First-principles data

crystal  space group  system  functional  calculated smallest direct gap [eV]  observed
GaAl2P2As  I-4m2  +4.5% uniaxial strain along [110], other dimensions held  LDA  1.381  -
KZrF5  Immm  -  HSE06  8.319  -
Mg4SnSe5  Immm  -  optB88-vdW  1.548  -
PbBeZn2S4  P3m1, No. 156  -  PBEsol  1.149  -
GaS (gallium(II) sulfide)  R-3m, No. 166  -  GW (G₀W₀@HSE06)  3.200  GaS (3-layer polytype, R-3m): band gap = 2.55 eV (film, room-temperature photoluminescence)
K2MgC2O6  R-3m, No. 166  -  vdW-DF3-opt2  4.079  -
KAg2PS4  I-42m, No. 121  -  HSE06  3.103  -
Ga2Sb2TeS3Se2  P1, No. 1  using the Ga2Al2TeS3Se2 cell parameters  GW (G₀W₀@r²SCAN)  1.024  -
Zn3Cd2HgTe6  P3m1, No. 156  -  HSE06  1.173  -
BePb3S4  C2/m, No. 12  -  DD-r²SCANH  2.356  -
CdZn2S3  P3m1, No. 156  (11-20) biaxial strain, ε = +0.8%  PBE0@PBE  3.220  -
Cu2TiSe3  C2/m, No. 12  -  HSE06  1.074  -